In experiments on Tc (P63/mmc), the volume is 14.30 Å³/atom (diffraction).
Task: estimate the optB88-vdW result for hexagonal close-packed technetium.
Answer: V/N 14 A^3/atom

Experimentally, OsCa3LiO6 (R-3c) has a volume of 12.17 Å³/atom (290 K, diffraction).
Q: What does r²SCAN+D3 give for OsCa3LiO6 (R-3c)?
A: The V/N is 12 A^3/atom.

In experiments on InSb (F-43m), a = 6.48 Å (cubic).
Q: What does vdW-DF3-opt2 give for zincblende indium(III) antimonide?
A: The cell length a is 6.573 Å.

When SnGeS3 (P21/c) is measured, the volume is 24.47 Å³/atom (diffraction).
Q: What does B3LYP give for SnGeS3 (P2_1/c) (remark: it relaxed far from the starting structure)?
A: The V/N is 45 A^3/atom.